First-principles data

## A15 niobium
GFN1-xTB (tight binding) results
volume: 20 Å³/atom
experimental value: Nb (Im-3m): volume 18.07 Å³/atom (diffraction)

## Y8Pd [P-62m, no. 189], (0001) biaxial strain, ε = -1.6%
PBEsol results
volume: 28 Å³/atom

## MnFe2Ge3 [Cmmm, no. 65]
PET-OMat-S (machine-learned potential) results
volume: 15 Å³/atom

## Fe3MnPtNi7 [Pmmm, no. 47]
PBEsol results
volume: 11 Å³/atom

## Ag9Pt [Pmmm, no. 47]
PET-MAD-S 1.6 (machine-learned potential) results
volume: 17 Å³/atom

## Ru2PtNiAl4 [P4mm, no. 99]
HSE06 results
volume: 13 Å³/atom

## Al4SnGeTe2 [I-4], +1.2% uniaxial strain along [110]
PBEsol results
volume: 28 Å³/atom

## Cu4Ge2TeSSe4 [Cm]
PBEsol results
volume: 21 Å³/atom

## CoNi3Si8 [Cmmm], +2.25% biaxial strain in the (010) plane
SevenNet-l3i5 (machine-learned potential) results
volume: 13 Å³/atom

## TiPt2Al [Fm-3m]
r2SCAN+SOC results
volume: 15 Å³/atom

## AgCu2PTe4 [Fmm2, no. 42]
PET-OMat-S (machine-learned potential) results
volume: 28 Å³/atom

## KIBr [Cm, no. 8]
PBEsol results
volume: 41 Å³/atom

## β-ZrSi [Cmcm], +2.25% uniaxial strain along [100]
r2SCAN-L results
volume: 18 Å³/atom
experimental value: unstrained ZrSi (Cmcm): volume 17.49 Å³/atom (diffraction)

## In2Ge2S7 [Fd-3m, no. 227], at a pressure of 4 GPa
PBEsol results
volume: 19 Å³/atom

## Cs3KO8 [C2, no. 5]
SevenNet-l3i5 (machine-learned potential) results
volume: 23 Å³/atom

## NbVO4 [Pmc2_1, no. 26]
r2SCAN results
volume: 12 Å³/atom

## In4PSb3 [R3m, no. 160]
PBEsol results
volume: 32 Å³/atom

## BaSrAu2S2Cl2 [P4mm, no. 99]
r2SCAN results
volume: 25 Å³/atom

## Zr2TiSn2Se10 [P3m1, no. 156], -0.8% axial strain in the [1-100] direction
HSE06+D3 results
volume: 25 Å³/atom

## Nb2PtPd3 [Pmm2, no. 25], (100) biaxial strain, ε = -1.5%
PET-OMAD-S (machine-learned potential) results
volume: 15 Å³/atom

## La2FeRhGe4 [Amm2, no. 38]
PBEsol results
volume: 19 Å³/atom

## V2CoIrSi2 [P-4m2], -2% uniaxial strain along [110]
PBEsol results
volume: 14 Å³/atom

## ω-titanium, +1% axial strain in the [0001] direction
TPSS results
volume: 17 Å³/atom
experimental value: unstrained Ti (P63/mmc): volume 17.64 Å³/atom (diffraction)

## Y2Ru2O7 [Fd-3m], -1.5% uniaxial strain along [001]
PET-OMat-S (machine-learned potential) results
volume: 12 Å³/atom